Within HSE12, HfSnSe₄ in P3̄m1 (1/1 superlattice) is found to have a calculated band gap of 1.4 eV.

Within PBEsol, Ca₂GdO₃ in P3̄m1 (remark: not the ground state) is found to have a formation energy per atom of -3.0 eV per atom.

Within PET-OMat-S (machine-learned potential), VNi2Al in Fm-3m is found to have a volume of 12 A^3/atom.

Within PET-OMAD-S (machine-learned potential), Zr₂InN in P6₃/mmc (under biaxial strain of -1% in the (112̄0) plane) is found to have a strain energy per atom of 2.479 meV per atom and an average of the two in-plane principal stresses (tension taken as positive) of -2.369 GPa.

B₅P₂As₂Sb in R3m was studied in PBEsol (remark: doubtful), where its κ_L,c(300 K) equals 75.92 W m-1 K-1.

Within r²SCAN+SOC, BaIn₂Te₄ in Cccm (remark: doubtful: it includes the strain energy of another functional's geometry) is found to have a formation energy per atom of -1.0 eV per atom.

Pb₂Ga₂O₅ in Ima2 was studied in MACE-MPA-0+D3(BJ) (machine-learned potential), where its bulk elastic modulus equals 109 GPa.

Y₂Si₂CN₆ in Immm was studied in SG4, where its electron effective mass equals 0.83 m_e.

SiF₃ in Fm3̄m was studied in RPA@r²SCAN, where its formation energy per atom equals -2.7 eV per atom.

Within PBEsol, LiCdInSe₃ in Cm is found to have a bulk elastic modulus of 37 GPa.

SrAg₂PbS₄ in I4̄2m was studied in r2SCAN, where its mean density of states in a window of roughly ±0.2 eV centred on E_F equals 0.559 states/eV per atom, its Voigt–Reuss–Hill shear modulus equals 12.91 GPa, its polycrystalline Young's modulus (Hill) equals 35.63 GPa and its Poisson's ratio (Voigt–Reuss–Hill average) equals 0.380.

LaBiAl₂O₆ in R3 (+3% (0001) biaxial strain, out-of-plane dimension fixed) was studied in HSE06, where its calculated smallest direct gap equals 4.614 eV.

Ag₂InAlTe₄ in I4̄ was studied in PET-OMat-S+D3(BJ) (machine-learned potential), where its volume equals 32 A^3/atom.

ZnSiN₂ in R3m (under +2.25% shear between [11̄00] and [0001]) was studied in optB88-vdW, where its calculated smallest direct gap equals 0.722 eV.

Within r2SCAN, CsK3Zn2Se4 in Cm (remark: without LO-TO splitting) is found to have a highest Γ-point phonon frequency of 220 cm-1.

Within MACE-MPA-0 (machine-learned potential), BSi2As in I-42d (-0.5% biaxial strain in the (100) plane) is found to have a volume of 16 A^3/atom.

CdSnBiSb in I212121 was studied in PBEsol, where its formation energy per atom equals 0.1 eV per atom.

Within r²SCAN-L, Cs₂Ti₂O₅ in C2/m (remark: doubtful) is found to have an electron effective mass of 3.96 m_e.

Al6P5As in P3m1 (at 1 GPa) was studied in r2SCAN, where its lowest zone-centre optic mode frequency (negative when imaginary) equals 59.80 cm-1, its lattice thermal conductivity (κ_xx + κ_yy + κ_zz)/3 at 300 K equals 59.87 W m-1 K-1, its phonon thermal conductivity κ_ph in the plane normal to c at 300 K equals 73.07 W m-1 K-1 and its isotropic average of the lattice thermal conductivity tensor at 300 K in the absence of isotopic disorder equals 59.87 W m-1 K-1.

Within MACE-MPA-0 (machine-learned potential), Zr₃SiO in Cmcm (remark: without LO-TO splitting) is found to have a highest Γ-point phonon frequency of 382 cm-1.

Within r2SCAN, Ti₄BN₃ in Pm3̄m is found to have a lowest zone-centre optic mode frequency (negative when imaginary) of 271.6 cm-1.

ordered AlAs₀.₈Sb₀.₂ in R3m was studied in r²SCAN+D3(BJ), where its calculated smallest direct gap equals 1.366 eV.

ordered Si₀.₅Ge₀.₅O₂ in C2/c was studied in PBEsol, where its mean electronic dielectric constant ε_∞ equals 2.917 and its polarization-averaged long-wavelength refractive index equals 1.708.

HfNi₂Si₂ in I4/mmm was studied in r2SCAN, where its volume equals 13 A^3/atom.

Experiment gives Tl3VSe4 (I-43m) a highest zone-centre phonon of 366 cm⁻¹ (at 300 K, by Raman spectroscopy). Within PBEsol, Tl₃VSe₄ in I4̄3m (remark: without LO-TO splitting) is found to have a highest Γ-point phonon frequency of 373 cm-1.

In experiments on unstrained CuBS2 (I-42d), the band gap is 3.61 eV (powder, UV-Vis diffuse reflectance). chalcopyrite CuBS₂ (+1% axial strain along [110] at fixed cross-section) was studied in SCAN, where its calculated band gap equals 2.0 eV.

YGaAl3N5 in Imm2 (+1% biaxial strain in the (100) plane) was studied in PBE0, where its calculated band gap equals 3.9 eV.

Within PBEsol, TaAg₂ in Cmcm is found to have a volume of 17 A^3/atom.

Zn₅In₂S₈ in I4̄m2 was studied in r²SCAN+D3(BJ)-ATM, where its electron effective mass equals 0.20 m_e.

Within N12-SX, Ba₂Ra₄As₃I₃ in P1̄ is found to have a calculated band gap of 2.0 eV.

Within r²SCAN+D3(BJ), CaCdF₂Cl₂ in P2/m is found to have an electron effective mass of 0.51 m_e.

Within HSE06, Nb₂VZn in P4/mmm (remark: doubtful: it includes the strain energy of another functional's geometry) is found to have a formation energy per atom of 0.0 eV per atom.